Formula, Space group, Case, measured, Method, Remark, Result
Heusler ScPd2In, Fm-3m, -, -, DFT (PBEsol), -, C44 69.59 GPa; polycrystalline Poisson's ratio ν (Hill average) 0.359; aggregate compressional wave velocity V_P 4.617 km/s; transverse elastic wave velocity in the polycrystal 2.163 km/s; θ_D^el 281.6 K
HfGeN2, R3m, -, -, PET-OMat-S (machine-learned potential), doubtful: it relaxed to a cell whose proportions differ from the given one's by over 8%, C44 86.07 GPa; polycrystalline Poisson's ratio ν (Hill average) 0.288; aggregate compressional wave velocity V_P 5.074 km/s; transverse elastic wave velocity in the polycrystal 2.770 km/s; θ_D^el 387.4 K
NbCu, P63/mmc, -, -, DFT (PBEsol), -, "C44 70.99 GPa; Drude ħω_p (rms average over x, y and z) 2.905 eV; basal-plane Drude plasma energy ħω_p 3.013 eV; Drude ħω_p (c-axis component) 2.677 eV; directionally averaged resistivity–mean free path product 22.66 10⁻¹⁶ Ω m²; ρ_0λ within the basal plane 21.73 10⁻¹⁶ Ω m²"
NiCu2Al, F-43m, -, -, DFT (PBEsol), -, C44 127.2 GPa; polycrystalline Poisson's ratio ν (Hill average) 0.388
Cd2BeSe3, I-4m2, -, -, PET-OMAD-S (machine-learned potential), -, C44 25.80 GPa; polycrystalline Poisson's ratio ν (Hill average) 0.339; aggregate compressional wave velocity V_P 3.968 km/s; transverse elastic wave velocity in the polycrystal 1.959 km/s; θ_D^el 227.1 K
zinc telluride, -, at 0.5 GPa, "ZnTe (F-43m) at ambient pressure: C44 = 31.2 GPa (300 K), Poisson's ratio = 0.3, longitudinal speed of sound = 3.8 km/s (298 K), Debye temperature = 223 K", DFT (PBEsol), -, C44 32.77 GPa; polycrystalline Poisson's ratio ν (Hill average) 0.301; aggregate compressional wave velocity V_P 3.845 km/s; transverse elastic wave velocity in the polycrystal 2.052 km/s; θ_D^el 225.7 K
aluminium nitride, -, -, "C44 = 120 GPa (wurtzite, 300 K), Poisson's ratio = 0.24 (ceramic, 298 K, hot-pressed), Knoop hardness = 1230 kgf/mm² (hexagonal, load 1 kgf), longitudinal speed of sound = 11354 m/s, or 11.354 km/s (wurtzite), transverse speed of sound = 6333 m/s (wurtzite), Debye temperature = 1150 K (wurtzite)", PET-OMAD-S (machine-learned potential), -, C44 104.1 GPa; polycrystalline Poisson's ratio ν (Hill average) 0.248; empirical Vickers hardness estimate 17.67 GPa; aggregate compressional wave velocity V_P 10.36 km/s; transverse elastic wave velocity in the polycrystal 6.000 km/s; θ_D^el 906.4 K
AlBAs2, P-4m2, -, -, PET-OMAD-S (machine-learned potential), -, C44 63.60 GPa; polycrystalline Poisson's ratio ν (Hill average) 0.259; empirical Vickers hardness estimate 7.891 GPa; aggregate compressional wave velocity V_P 6.096 km/s; transverse elastic wave velocity in the polycrystal 3.479 km/s; θ_D^el 438.9 K
CdZnO2, P-4m2, -, -, PET-OMAD-S (machine-learned potential), -, C44 32.88 GPa; polycrystalline Poisson's ratio ν (Hill average) 0.406; aggregate compressional wave velocity V_P 4.946 km/s; transverse elastic wave velocity in the polycrystal 1.965 km/s; θ_D^el 276.3 K
half-Heusler TiPdGe, -, -, -, rSCAN, -, C44 79.58 GPa; polycrystalline Poisson's ratio ν (Hill average) 0.334; aggregate compressional wave velocity V_P 5.534 km/s; transverse elastic wave velocity in the polycrystal 2.762 km/s; θ_D^el 357.3 K
L21 ScCu2Al, -, -, -, DFT (PBEsol), -, C44 72.34 GPa; polycrystalline Poisson's ratio ν (Hill average) 0.304; aggregate compressional wave velocity V_P 5.740 km/s; transverse elastic wave velocity in the polycrystal 3.046 km/s; θ_D^el 416.4 K
rock-salt columbium carbide, Fm-3m, at 2.5 GPa, "NbC (Fm-3m) at ambient pressure: Debye temperature = 790 K (calorimetric, T³ term of the low-temperature heat capacity); NbC (cubic, Fm-3m) at ambient pressure: Poisson's ratio = 0.22 (293 K); NbC (rock salt, Fm-3m) at ambient pressure: C44 = 150 GPa (single crystal)", DFT (PBEsol), -, C44 172.3 GPa; polycrystalline Poisson's ratio ν (Hill average) 0.231; aggregate compressional wave velocity V_P 8.835 km/s; transverse elastic wave velocity in the polycrystal 5.224 km/s; θ_D^el 776.7 K
tetragonal silver indium disulfide, -, -, Debye temperature = 201 K (chalcopyrite), PET-OMAD-S (machine-learned potential), -, C44 22.24 GPa; polycrystalline Poisson's ratio ν (Hill average) 0.384; aggregate compressional wave velocity V_P 4.032 km/s; transverse elastic wave velocity in the polycrystal 1.752 km/s; θ_D^el 204.6 K
SrGe2, P-3m1, -, -, PET-OMAD-S (machine-learned potential), -, C44 39.49 GPa; polycrystalline Poisson's ratio ν (Hill average) 0.266; aggregate compressional wave velocity V_P 3.962 km/s; transverse elastic wave velocity in the polycrystal 2.237 km/s; θ_D^el 254.4 K
In3Sn, I4/mmm, -, -, PET-OMat-S (machine-learned potential), -, C44 10.05 GPa; highest Γ-point phonon frequency of the simulation cell 99.81 1/cm; polycrystalline Poisson's ratio ν (Hill average) 0.437
FeSi-type OsSi, P213, -, -, DFT (PBEsol), -, C44 158.7 GPa; polycrystalline Poisson's ratio ν (Hill average) 0.340
palladium, -, -, "C44 = 72 GPa (cubic, single crystal, 298 K, adiabatic), plasma energy = 5.46 eV (Drude fit by eye to infrared optical constants), Poisson's ratio = 0.39 (fcc), longitudinal speed of sound = 4540 m/s, or 4.54 km/s (fcc, 293 K), transverse speed of sound = 1900 m/s (fcc)", DFT (r2SCAN), -, "C44 61.36 GPa; Drude ħω_p (rms average over x, y and z) 7.294 eV; directionally averaged resistivity–mean free path product 4.502 10⁻¹⁶ Ω m²; polycrystalline Poisson's ratio ν (Hill average) 0.401; aggregate compressional wave velocity V_P 4.481 km/s; transverse elastic wave velocity in the polycrystal 1.825 km/s"
chalcopyrite ZnSnAs2, I-42d, -, "transverse speed of sound = 2.49 km/s, Debye temperature = 271 K (chalcopyrite, calorimetric, 0 K value, low-temperature specific heat)", DFT (PBEsol), -, C44 42.14 GPa; polycrystalline Poisson's ratio ν (Hill average) 0.277; aggregate compressional wave velocity V_P 4.333 km/s; transverse elastic wave velocity in the polycrystal 2.405 km/s; θ_D^el 272.5 K
B3 beryllium selenide, -, -, -, DFT (PBEsol), -, C44 66.91 GPa; polycrystalline Poisson's ratio ν (Hill average) 0.225; aggregate compressional wave velocity V_P 5.914 km/s; transverse elastic wave velocity in the polycrystal 3.523 km/s; θ_D^el 452.5 K
TaCuNiAl, P4mm, -, -, SevenNet-0 (machine-learned potential), doubtful: it relaxed to a cell whose proportions differ from the given one's by over 8%, C44 75.94 GPa; polycrystalline Poisson's ratio ν (Hill average) 0.363
rock-salt silver monochloride, -, at 6 GPa, "AgCl (Fm-3m) at ambient pressure: Poisson's ratio = 0.414 (isotropic average of measured elastic constants); AgCl (NaCl structure, Fm-3m) at ambient pressure: C44 = 6.25 GPa (single crystal, 298 K)", DFT (PBEsol), -, C44 0.46 GPa; polycrystalline Poisson's ratio ν (Hill average) 0.459
rock-salt magnesium selenide, Fm-3m, -, -, DFT (PBEsol), -, C44 43.14 GPa; polycrystalline Poisson's ratio ν (Hill average) 0.223; aggregate compressional wave velocity V_P 5.427 km/s; transverse elastic wave velocity in the polycrystal 3.241 km/s; θ_D^el 392.0 K
L12 LuAl3, Pm-3m, -, -, DFT (PBEsol), -, C44 72.09 GPa; polycrystalline Poisson's ratio ν (Hill average) 0.181; aggregate compressional wave velocity V_P 5.489 km/s; transverse elastic wave velocity in the polycrystal 3.426 km/s; θ_D^el 429.8 K
NbRu2, I4/mmm, -, -, PET-MAD-S 1.6 (machine-learned potential), -, C44 40.70 GPa; polycrystalline Poisson's ratio ν (Hill average) 0.405; aggregate compressional wave velocity V_P 5.237 km/s; transverse elastic wave velocity in the polycrystal 2.092 km/s; θ_D^el 285.5 K
Heusler LiNi2Sn, -, -, -, DFT (PBEsol), -, C44 78.96 GPa; polycrystalline Poisson's ratio ν (Hill average) 0.388
magnesium germanium nitride, R3m, +1.5% biaxial strain in the (0001) plane, -, DFT (PBEsol), -, C44 55.29 GPa; total energy per atom referenced to zero strain 5.081 meV atom⁻¹; direction-averaged in-plane stress σ_ip (positive for tension) 4.646 GPa; polycrystalline Poisson's ratio ν (Hill average) 0.269; aggregate compressional wave velocity V_P 7.130 km/s; transverse elastic wave velocity in the polycrystal 4.007 km/s
Ir2P, Fm-3m, -, -, DFT (PBE), -, C44 46.70 GPa; polycrystalline Poisson's ratio ν (Hill average) 0.348; aggregate compressional wave velocity V_P 5.069 km/s; transverse elastic wave velocity in the polycrystal 2.447 km/s; θ_D^el 335.4 K
B2 YAu, Pm-3m, -, -, DFT (PBEsol), -, C44 37.60 GPa; polycrystalline Poisson's ratio ν (Hill average) 0.348; aggregate compressional wave velocity V_P 3.627 km/s; transverse elastic wave velocity in the polycrystal 1.752 km/s; θ_D^el 208.3 K
HfPtSi, F-43m, -, -, vdW-DF-cx, -, C44 85.47 GPa; polycrystalline Poisson's ratio ν (Hill average) 0.329; aggregate compressional wave velocity V_P 4.801 km/s; transverse elastic wave velocity in the polycrystal 2.425 km/s; θ_D^el 305.6 K
NaZnGe, P4/nmm, -, -, DFT (r2SCAN), -, "C44 24.11 GPa; Drude ħω_p (rms average over x, y and z) 5.000 eV; basal-plane Drude plasma energy ħω_p 5.853 eV; Drude ħω_p (c-axis component) 2.549 eV; directionally averaged resistivity–mean free path product 16.86 10⁻¹⁶ Ω m²; ρ_0λ within the basal plane 12.70 10⁻¹⁶ Ω m²"
chalcopyrite cadmium tin diarsenide, -, -, "transverse speed of sound = 2.06 km/s, Debye temperature = 223 K (from elastic constants)", DFT (PBEsol), -, C44 31.67 GPa; polycrystalline Poisson's ratio ν (Hill average) 0.310; aggregate compressional wave velocity V_P 3.916 km/s; transverse elastic wave velocity in the polycrystal 2.057 km/s; θ_D^el 225.4 K
In2BPAs2, I-4m2, -, -, DFT (PBEsol), -, C44 45.71 GPa; polycrystalline Poisson's ratio ν (Hill average) 0.301; empirical Vickers hardness estimate 5.176 GPa; aggregate compressional wave velocity V_P 4.756 km/s; transverse elastic wave velocity in the polycrystal 2.535 km/s; θ_D^el 301.6 K